Simulation summary

tetragonal TaRuCoAl (space group P4mm); DFT (PBEsol); bulk modulus 225 GPa
zinc-blende GaSb (space group F-43m); DFT (PBEsol); bulk modulus 53 GPa [observed: bulk modulus = 57.92 GPa]
trigonal FePt5 (space group P-3m1); SevenNet-l3i5 (machine-learned potential); bulk modulus 205 GPa
orthorhombic MnPtNi2 (space group Pmmm); MACE-MPA-0 (machine-learned potential); bulk modulus 181 GPa
InAl3O6 (space group Cm); SevenNet-l3i5 (machine-learned potential); bulk modulus 152 GPa
tetragonal Ba3Zr2S4Te3 (space group I4mm); PET-OMAD-S (machine-learned potential); bulk modulus 38 GPa
orthorhombic Ti3VGe4Si4 (space group Imm2); MACE-MPA-0 (machine-learned potential); bulk modulus 108 GPa
trigonal Pb3SnC2 (space group P-3m1); PET-OMat-S (machine-learned potential) (remark: doubtful: it relaxed to a cell whose proportions differ from the given one's by over 8%); bulk modulus 35 GPa
orthorhombic Ti3NbN4 (space group Cmmm); PET-OMAD-S (machine-learned potential); bulk modulus 267 GPa
2H-aluminium phosphide; PBE+D3(BJ); bulk modulus 87 GPa [observed: AlP (F-43m): bulk modulus = 95 GPa]
Fe4N (space group Pm-3m); DFT (PBEsol); bulk modulus 162 GPa [observed: bulk modulus = 155 GPa (high-pressure X-ray diffraction at room temperature)]
tetragonal Pb4CdSe5 (space group I4/mmm); GFN1-xTB (tight binding); bulk modulus 75 GPa